Calculated properties

Compound & Space group & experimental value & Method & Result \\
\hline
Hg2NiWO6 & P1 & - & DFT (r2SCAN) & density ρ 8.26 g/cm^3; E$_{compound}$ − E$_{competing}$ phases 133 meV atom⁻¹; atomisation energy per atom 4.28 eV per atom \\
KCdSb & P4/nmm, tetragonal & - & HSEsol & formation enthalpy -0.47 eV per atom \\
KGeCl$_3$ & P2$_1$2$_1$2$_1$, orthorhombic & - & r2SCAN+rVV10 & density ρ 2.66 g/cm^3; atomisation energy per atom 3.31 eV per atom \\
Fe$_2$CoNi & I4/mmm, tetragonal & - & DFT (PBE) & maximum magnetic moment on an individual atom 2.66 μB; magnetic polarization J 1.89 T; absolute spin polarisation at the Fermi level 66 %; energy gain of the FM state over the most stable alternative spin configuration 81 meV per magnetic atom \\
TiTaMoB$_6$ & P$\bar{6}$m2, hexagonal & - & DFT (r2SCAN) & shear modulus of elasticity 211 GPa; modulus of elasticity 513 GPa \\
VOCl & Pmmn, orthorhombic & formation enthalpy -609 kJ/mol (orthorhombic) & DFT (r2SCAN) & formation enthalpy -2.22 eV per atom \\
4H-CdI$_2$ & P6$_3$mc, hexagonal & CdI2 (phase not stated): formation enthalpy -48 kcal/mol (298 K) & optB86b-vdW & formation enthalpy -0.57 eV per atom \\
Cs3AlF6 & R-3c & Cs3AlF6 (Fm-3m): volume 20.26 Å³/atom (diffraction) & DFT (r2SCAN) & volume per atom 21.5 A^3/atom \\
LiIrPbH$_6$ & F$\bar{4}$3m, cubic & - & DFT (r2SCAN) & net spin moment 0.00 μB/atom \\
Ca$_4$Eu$_2$Mg$_3$ & I4/mcm, tetragonal & - & DFT (PBE) & shear modulus of elasticity 9 GPa; modulus of elasticity 23 GPa \\
NiCrSbO6 & C2/m & - & DFT (r2SCAN) & formation enthalpy -1.59 eV per atom \\
HfPd & P4/mmm, tetragonal & - & DFT (r2SCAN) & volume per atom 18.2 A^3/atom \\
VCoAs2 & P-3m1 & - & DFT (r2SCAN) & density ρ 7.17 g/cm^3; E$_{compound}$ − E$_{competing}$ phases 21 meV atom⁻¹; atomisation energy per atom 4.21 eV per atom; N(E$_F$) 0.35 per eV per atom \\
BaAg$_2$Ge$_2$ & I4/mmm, tetragonal & - & DFT (PBEsol) & computed electronic band gap 0.00 eV \\
LaGeTaO$_6$ & P312, trigonal & - & DFT (PBE) & formation enthalpy -2.67 eV per atom \\
Li$_2$CrTcO$_4$ & Cm, monoclinic & - & r2SCAN+rVV10 & volume per atom 8.9 A^3/atom \\